| formula | symmetry | system | observed | method | WF [eV] |
|---|---|---|---|---|---|
| V6MnSi(210) surface | Pm-3, No. 200 | - | - | r2SCAN meta-GGA | 3.97 |
| hexagonal Mn5Si3(11-22) surface | - | - | - | r2SCAN meta-GGA | 4.27 |
| LaAg2Bi2(113) surface | P4/nmm, No. 129 | - | - | r²SCAN+rVV10 | 3.97 |
| Sc2RuAg(331) surface | Fm-3m, No. 225 | - | - | r²SCAN+rVV10 | 3.66 |
| Mn3Co | Cmcm | (131) surface | - | r2SCAN meta-GGA | 3.84 |
| LaPtSi2 | Cmcm | (150) surface | - | r2SCAN meta-GGA | 3.83 |
| LaScCu4 | P6/mmm | (11-24) surface | - | r²SCAN+rVV10 | 3.41 |
| Hf2In(201) surface | I4/mcm, No. 140 | - | - | r²SCAN+rVV10 | 4.10 |
| AuSn3Se2(0001) surface | P-3m1, No. 164 | - | - | r²SCAN+rVV10 | 4.20 |
| Sc2IrGa8(113) surface | P4/mmm, No. 123 | - | - | r2SCAN meta-GGA | 4.45 |
| Hf2Co3Ni4(130) surface | C2/m, No. 12 | - | - | r2SCAN meta-GGA | 4.17 |
| Mg2HfIn3(110) surface | Cmmm, No. 65 | - | - | r2SCAN meta-GGA | 3.98 |
| Zr3Ta2Ga3(0001) surface | P63/mcm, No. 193 | - | - | r2SCAN meta-GGA | 3.59 |
| A15 Mo3Pt(111) surface | - | - | - | r2SCAN meta-GGA | 4.32 |
| Nd2MnN3(110) surface | Immm, No. 71 | - | - | r2SCAN meta-GGA | 3.44 |
| NiAgSn2(01-11) surface | P-3m1, No. 164 | without spin polarization | - | r2SCAN meta-GGA | 4.35 |
| La2Pd2Ge(31-1) surface | C2/c, No. 15 | - | - | r2SCAN meta-GGA | 3.27 |
| Hf2Ni7 | C2/m | (130) surface, no spin | - | r2SCAN meta-GGA | 4.35 |
| Y3SCl3 | R-3 | (0001) surface | - | r²SCAN+rVV10 | 3.69 |
| NbWB | Cmcm | (001) surface | - | r2SCAN meta-GGA | 3.84 |
| Ta4Ga2N(101) surface | Pbam, No. 55 | - | - | r2SCAN meta-GGA | 3.85 |
| CaPt2Al2(001) surface | I4/mmm, No. 139 | - | - | r2SCAN meta-GGA | 2.66 |
| InTe(210) surface | Fm-3m, No. 225 | - | - | r²SCAN+rVV10 | 4.44 |
| MnP-type IrSi(010) surface | - | - | IrSi (Pnma): work function = 5.08 eV (photoemission in UHV) | r2SCAN meta-GGA | 4.94 |
| HfPd5(100) surface | C2/m, No. 12 | - | - | r²SCAN+rVV10 | 4.67 |
| Sc2ZrN2 | Immm | (011) surface | - | r2SCAN meta-GGA | 3.19 |
| CoPdP(111) surface | P4/nmm, No. 129 | without spin polarization | - | r2SCAN meta-GGA | 5.00 |
| Ir2NbAl(103) surface | P4/mmm, No. 123 | - | - | r2SCAN meta-GGA | 4.73 |
| Hf4Se(001) surface | I-42d, No. 122 | - | - | r2SCAN meta-GGA | 3.37 |
| Zr3Ti2Al3 | P63/mcm | (11-22) surface | - | r2SCAN meta-GGA | 3.78 |
| ThSn2 | Cmcm | (021) surface | - | r2SCAN meta-GGA | 4.31 |
| ScIrGe | Pnma | (112) surface | - | r²SCAN+rVV10 | 4.27 |